DFT results

Task: estimate the HSE06 result for K$_{3}$In$_{2}$I$_{5}$ (#12).
Answer: cell volume per atom 45.0 Å3/atom

Q: What does PBEsol give for LaGa$_{3}$O$_{6}$ (#7)?
A: The cell volume per atom is 10.9 Å3/atom.

Q: What does PBEsol give for D022 TaAl$_{3}$ (#139) (+1% biaxial strain parallel to (001))?
A: The cell volume per atom is 15.8 Å3/atom.
When unstrained TaAl3 (I4/mmm) is measured, the volume is 15.75 Å³/atom (293 K, diffraction).

Task: estimate the r2SCAN+SOC result for TiTaMo2 (F-43m).
Answer: cell volume per atom 16.2 Å3/atom

Q: What does PBEsol give for FePdPt$_{2}$ (#123) (uniaxial strain ε = -0.75% along [110])?
A: The cell volume per atom is 14.2 Å3/atom.

Q: What does PET-MAD-S 1.6+D3(BJ) (machine-learned potential) give for 3R-MoS$_{2}$ (external pressure of 4 GPa)?
A: The cell volume per atom is 16.6 Å3/atom.
As measured, MoS2 (R3m) at ambient pressure has a volume of 17.73 Å³/atom (diffraction).

Task: estimate the PET-MAD-S 1.6 (machine-learned potential) result for CaAg2Ga3 (P6/mmm).
Answer: cell volume per atom 19.2 Å3/atom

Task: estimate the r2SCAN result for Al$_{4}$TiO$_{8}$ (#12).
Answer: cell volume per atom 10.2 Å3/atom

Q: What does PET-OMAD-S (machine-learned potential) give for In$_{2}$BiSbTe$_{4}$ (#10)?
A: The cell volume per atom is 31.2 Å3/atom.

Task: estimate the PET-OMAD-S (machine-learned potential) result for Al2PSb (R3m).
Answer: cell volume per atom 24.5 Å3/atom

Task: estimate the SevenNet-0 (machine-learned potential) result for NaCaScF$_{6}$ (#143).
Answer: cell volume per atom 11.7 Å3/atom

Task: estimate the r2SCAN+SOC result for TaNb6Ag (Pm-3).
Answer: cell volume per atom 18.1 Å3/atom

Q: What does r2SCAN+SOC give for YZn2Ge (Amm2)?
A: The cell volume per atom is 18.6 Å3/atom.

Q: What does PBEsol give for TiNbAl$_{4}$ (#38)?
A: The cell volume per atom is 15.7 Å3/atom.

Q: What does LDA give for BaZnO2 (Cmcm) (-1.5% biaxial strain in the (001) plane)?
A: The cell volume per atom is 14.4 Å3/atom.
In experiments on unstrained BaZnO2 (P3121), the volume is 16.84 Å³/atom (diffraction).

Task: estimate the SCAN result for Ti$_{2}$CSi MAX phase (+0.5% biaxial strain parallel to (0001)).
Answer: cell volume per atom 12.9 Å3/atom

Q: What does Stillinger-Weber (force field) give for Zn$_{7}$S$_{2}$Se$_{2}$Te$_{3}$ (#160)?
A: The cell volume per atom is 24.5 Å3/atom.

Q: What does MACE-MPA-0 (machine-learned potential) give for Ga$_{4}$N$_{3}$P (#121)?
A: The cell volume per atom is 13.7 Å3/atom.

Q: What does PBEsol give for CdHg3Te4 (I-42m)?
A: The cell volume per atom is 34.5 Å3/atom.

Q: What does LDA+SOC give for In3AlAs4 (R3m)?
A: The cell volume per atom is 26.0 Å3/atom.

Task: estimate the HSE06 result for ordered HfTe$_{0.25}$Se$_{0.75}$ (#5).
Answer: cell volume per atom 20.3 Å3/atom

Task: estimate the PET-MAD-S 1.6 (machine-learned potential) result for wurtzite Si$_{0.5}$Ge$_{0.5}$ (#186).
Answer: cell volume per atom 21.4 Å3/atom

Q: What does PBEsol give for RuRhPtAl$_{3}$ (#38)?
A: The cell volume per atom is 13.4 Å3/atom.

Q: What does PBEsol give for MgZn3S2Se2 (Amm2)?
A: The cell volume per atom is 21.6 Å3/atom.

Task: estimate the PBEsol result for LiNbO3 (P-1).
Answer: cell volume per atom 12.2 Å3/atom
In experiments on LiNbO3 (R3c), the volume is 10.62 Å³/atom (300 K, diffraction).

Task: estimate the SevenNet-0+D3(BJ) (machine-learned potential) result for GeGaSbS (P3m1).
Answer: cell volume per atom 24.2 Å3/atom

Task: estimate the PET-MAD-S 1.6 (machine-learned potential) result for ScAlF$_{6}$ (#225).
Answer: cell volume per atom 13.9 Å3/atom

Task: estimate the TPSS result for FeGe (#221).
Answer: cell volume per atom 11.8 Å3/atom
Measurements on FeGe (P213) find a volume of 12.89 Å³/atom (diffraction).

Task: estimate the PET-OMAD-S (machine-learned potential) result for Ga$_{2}$SeI$_{4}$ (#139).
Answer: cell volume per atom 34.1 Å3/atom

Q: What does WC give for Pt7Ag (Fm-3m)?
A: The cell volume per atom is 15.2 Å3/atom.

Q: What does HISS give for FeNi$_{3}$B$_{2}$ (#42) (remark: not the ground state)?
A: The cell volume per atom is 8.8 Å3/atom.

Q: What does HSE06 give for ordered ScAgAl$_{0.5}$In$_{0.5}$ (#6)?
A: The cell volume per atom is 20.1 Å3/atom.